DFT results

| Formula | Symmetry | System | Functional | Calculated E_gap [eV] | experiment |
|---|---|---|---|---|---|
| VMo₂TaSe₈ | P3m1 | +1.5% uniaxial deformation along [112̄0], cell otherwise fixed | HSE06 hybrid DFT | 0.00 | - |
| ordered Mg₀.₅Cd₀.₅S₀.₇₅Se₀.₂₅ | R3m | - | r2SCAN meta-GGA | 1.81 | - |
| MoW2Se3Te3 | P3m1 | - | vdW-DF-cx | 0.00 | - |
| C8H18N4O6 | P21/c | at 2 GPa | DD-PBE0 | 7.03 | - |
| ordered BaZn₃.₅Cd₀.₅ | P4̄m2 | - | r²SCAN-L | 0.00 | - |
| NbAs₂ | C2/m | -1.2% (001) biaxial strain | DFT-LDA | 0.00 | unstrained NbAs2 (C2/m): band gap 0 eV (a metal, no gap) |
| Pb2Zn2SeTe3 | P-4m2 | - | r²SCANh | 0.65 | - |
| Ba2BiTaO6 | R-3 | +1.2% shear strain between [1-100] and [0001] | HSE12 | 3.89 | Ba2BiTaO6 (R-3): band gap 3.2 eV (film, 40 nm, optical absorption) |
| Pb₃Zn₃S₂Se₄ | Cm | - | HSE06 hybrid DFT | 1.63 | - |
| La6TiNbBi10 | P-31m | +1% biaxial strain in the (0001) plane, other dimensions held | r2SCAN meta-GGA | 0.00 | - |
| Pd₄Co₅ | I4/mmm | - | SOGGA | 0.00 | - |
| CoNi₃GeSi₃ | R3 | - | HSE06 hybrid DFT | 0.00 | - |